Simulation summary

## CsCuZrS3 [Cmcm]
HSE06+D3 results
a-axis lattice constant: 3.717 angstrom
length of lattice vector b: 15.033 angstrom
lattice constant c: 9.703 angstrom
lab value: a = 3.781 Å (single crystal, 293 K, single-crystal X-ray diffraction, on the paper's own axes)

## KInS2 [C2/c]
r2SCAN0 results
formation energy: -1.23 eV per atom

## 2H-gallium(II) sulfide
MS2 results
V/N: 23.2 A^3/atom
lab value: volume = 21.57 Å³/atom (diffraction)

## PrLuSe3 [Cmcm]
r2SCAN+D4 results
V/N: 26.1 A^3/atom
lab value: volume = 25.67 Å³/atom (193 K, diffraction)

## cubic titanium tetrabromide
PBE0 results
V/N: 47.6 A^3/atom
lab value: volume = 35.67 Å³/atom (diffraction)

## half-Heusler hafnium nickel tin
LAK results
effective isotropic shear modulus μ: 80.4 GPa
isotropic modulus of elasticity E: 198 GPa
polycrystalline Poisson's ratio ν: 0.230
C11: 245 GPa
C12: 60.9 GPa
C13: 60.9 GPa
lab value: shear modulus = 65.9 GPa (half-Heusler, isotropic polycrystal, printed as c44, RUS), Young's modulus = 161.1 GPa (half-Heusler, polycrystal, RUS), Poisson's ratio = 0.223 (half-Heusler, polycrystal, RUS)

## CuHg(SeO3)2 [P21/c]
vdW-DF3-opt2 results
local spin moment on Cu: 0.58 μB

## trigonal lithium hexafluorozirconate
PET-OMAD, harmonic, on a structure that the potential relaxed and DFT didn't results
remark: without LO-TO splitting
ω_max(Γ): 566 cm^-1

## caesium lithium sulphate [Pnma]
r2SCAN+D4 results
formation energy: -2.09 eV per atom

## mercuric telluride [F-43m]
GGA-PBE results
C33: 44.0 GPa
C44: 19.3 GPa
C66: 19.3 GPa
lab value: C44 = 22.6 GPa

## Na5Al3F14 [P4/mnc]
AM05 results
a-axis lattice constant: 7.097 angstrom
lattice constant c: 10.541 angstrom
lab value: a = 7, c = 10.39 Å (chiolite, powder, 298 K, X-ray diffraction)

## scheelite-type strontium molybdate
revPBE results
ε∞: 3.43

## ScCo2 [Fd-3m]
MS2 results
a-axis lattice constant: 6.857 angstrom
lab value: a = 6.921 Å (C15 Cu2Mg type)

## kagome CsTi3Bi5
optB88-vdW results
a-axis lattice constant: 5.812 angstrom
lattice constant c: 9.485 angstrom

## ScCu2 [I4/mmm]
PBE+D3 results
V/N: 14.5 A^3/atom

## PbBiO2Cl [Cmcm], single point on the r2SCAN geometry
QSGW with the vertex results
computed direct band gap: 4.11 eV
lab value: optical gap = 2.45 eV (at an unstated temperature, by diffuse reflectance, on a powder)